| Crystal | Symmetry | System | Method | Remark | Result | measured |
|---|---|---|---|---|---|---|
| trigonal Cd₂SnTe₆Zn₃ | P3m1, trigonal | - | PBEsol | - | hole eff. mass (directional harmonic avg.) 0.479 m_e | - |
| Ni2GeO6 | C2/m | - | LDA (VWN) | - | theoretical energy band gap 1.0 eV | - |
| CaRhN | P42/mmc | - | PET-MAD-S 1.6 (machine-learned potential) | - | cell volume per atom 16 Å3/atom | - |
| Y3Co2Ga | P4/mmm | -2.25% biaxial strain in the (001) plane, other dimensions held | PBEsol+DMFT | - | maximum long-time d-shell magnetic moment in the paramagnetic phase 0.533 μ_B; maximum instantaneous local moment of a d shell 1.511 μ_B; ratio of the quasiparticle effective mass to the band mass 1.998 | - |
| ε-NiIn | P6/mmm | - | HSEsol | - | lowest zone-centre optic mode frequency (negative when imaginary) 76.21 cm^-1 | - |
| monoclinic HfSe₅SnTeZr | Cm, monoclinic | - | PBEsol | - | density of states N(E) averaged over approximately EF ± 0.4 eV 0.213 states/eV per atom | - |
| SrNbNO2 | P4mm | - | optB88-vdW | - | cell volume per atom 14 Å3/atom | - |
| C15 LaRh2 | Fd-3m | - | r2SCAN+rVV10 | - | density of states N(E) averaged over approximately EF ± 0.2 eV 0.457 states/eV per atom | - |
| SrMg2As2 | P-3m1 | - | PBEsol | - | lattice parameter along the a axis 4.399 angstrom; cell parameter along the c axis 7.342 angstrom; mass per unit volume 3.860 g cm⁻³; mean NN distance 2.770 angstrom; minimum first-shell distance around As 2.669 angstrom; d_max from As to its first coordination shell 2.717 angstrom | - |
| Sr2Rh | Fm-3m | - | optB88-vdW | - | theoretical energy band gap 0.0 eV | - |
| Rb2PdAsP | P21/m | +2.4% biaxial strain in the (001) plane | DD-RSH-CAM | - | theoretical energy band gap 1.9 eV | - |
| cubic Al₄SrY | F-43m, cubic | - | HSE06 | - | density of states N(E) averaged over approximately EF ± 0.4 eV 0.451 states/eV per atom | - |
| rhombohedral ZnSnF₆ (zinc hexafluorostannate) | R-3, rhombohedral | - | LDA | - | cell volume per atom 12 Å3/atom | volume = 13.55 Å³/atom (diffraction) |
| hexagonal BCaMg₂N₃ | P6₃/mmc, hexagonal | (0001) biaxial strain, ε = -1% | HSE06 | without LO-TO splitting | highest phonon wavenumber at q = 0 (without LO–TO splitting) 1835 cm^-1 | - |
| LiF | P63/mmc | - | PBE0 | - | theoretical Eg (direct) 10.66 eV | LiF (Fm-3m): band gap = 13.6 eV (direct) |
| monoclinic Au₂Ti | P2/m, monoclinic | - | r2SCAN+rVV10 | - | total magnetic moment per atom 0.5 μB per atom | - |
| tetragonal AuNi₂Ta | I4/mmm, tetragonal | - | PBEsol | - | second-order elastic constant C13 210.4 GPa; second-order elastic constant C33 258.1 GPa; second-order elastic constant C44 124.0 GPa; isotropic Poisson ratio (VRH) 0.366; longitudinal sound velocity vl (polycrystalline) 4.624 km/s; polycrystalline transverse sound velocity 2.126 km/s | - |
| rhombohedral C₂Ti₃V | R-3m, rhombohedral | - | PBEsol | - | second-order elastic constant C33 259.3 GPa; second-order elastic constant C44 40.67 GPa; isotropic Poisson ratio (VRH) 0.311; longitudinal sound velocity vl (polycrystalline) 7.183 km/s; polycrystalline transverse sound velocity 3.763 km/s; Debye temperature ΘD from the average sound velocity 543.7 K | - |
| trigonal Al₃CuNiPt | P3m1, trigonal | - | LDA | - | cell volume per atom 13 Å3/atom | - |
| cubic AgInMgPt | F-43m, cubic | - | rSCAN | - | density of states N(E) averaged over approximately EF ± 0.2 eV 0.278 states/eV per atom; mean carrier speed at the Fermi energy 12.26 10⁵ m/s | - |
| monoclinic HfMoS₈Sn₂ | C2/m, monoclinic | (010) biaxial strain, ε = +1.5% | optB88-vdW | - | density of states N(E) averaged over approximately EF ± 0.4 eV 0.467 states/eV per atom; elastic strain energy 2.615 meV/atom; mean in-plane normal stress in the tension-positive convention 1.214 GPa | - |
| orthorhombic CuRbS | Cmcm, orthorhombic | - | r2SCAN | without LO-TO splitting | highest phonon wavenumber at q = 0 (without LO–TO splitting) 418 cm^-1 | - |
| rhombohedral LiLu₂NbO₆ | R3, rhombohedral | - | r2SCAN | - | incompressibility 79 GPa | - |
| tetragonal As₄BeHgSn₂ | I-42m, tetragonal | - | r2SCAN | doubtful: the gap is so narrow that the bands may be crossed or inverted | theoretical energy band gap 0.1 eV | - |